Crystal & Space group & System & lab value & Theory & Result \\
\hline
Rb$_2$Zn$_3$(SeO$_3$)$_4$ & P2$_1$/c & - & volume 17.32 Å³/atom (293 K, diffraction) & B3LYP & volume 19.1 Å³/atom \\
RbCuZrS$_3$ & Cmcm & - & - & AM05 & volume 22.3 Å³/atom \\
Fe$_2$CoGa & F-43m & - & - & GGA-PBE & spin moment of Fe 2.56 μB; spin moment of Co 1.15 μB \\
sillenite-type Bi$_{12}$TiO$_{20}$ & - & single point on the r2SCAN geometry & band gap 3.1 eV (optical absorption edge) & QSGW & calculated band gap 4.69 eV \\
Pt$_2$B & P6$_3$/mmc & - & - & vdW-DF2 & net moment 0.00 μB/atom \\
B2 CuZn & - & - & a = 2.945 Å (CsCl type) & r2SCAN+D3 & lattice constant a 2.896 Å \\
NaCl-type SrS & - & - & a = 6.02 Å (cubic) & OFR2 & lattice constant a 5.982 Å \\
Li2SO4·H2O & P21 & - & a = 5.455, b = 4.869, c = 8.176 Å (diffraction, on the paper's own axes) & GGA-PBE & lattice constant c 8.288 Å; cell angle β 107.18 degrees \\
Sr2SnSe5 & P21212 & - & volume 26.77 Å³/atom (293 K, diffraction) & RPBE & volume 29.7 Å³/atom \\
EuMnO$_3$ & Pnma & - & bulk modulus 185 GPa (orthorhombic distorted perovskite, powder, 298 K, Birch-Murnaghan fit, synchrotron high-pressure XRD) & GGA-PBE & bulk modulus 157 GPa \\
Be4B & P4/nmm & - & a = 3.369, c = 7.05 Å (diffraction) & r2SCAN0 & lattice constant a 3.339 Å; lattice constant c 7.011 Å \\
rock-salt SrO & - & - & shear modulus 58.7 GPa, Young's modulus 142.3 GPa (300 K, Hill average of single-crystal elastic constants), Poisson's ratio 0.21, C11 175.47 GPa (rock salt, 298 K), C12 45 GPa (ultrasonic pulse-echo) & SCAN & isotropic shear modulus 63.1 GPa; isotropic Young's modulus 156 GPa; isotropic Poisson's ratio 0.237; elastic constant C11 198 GPa; elastic constant C12 49.7 GPa; elastic constant C13 49.7 GPa \\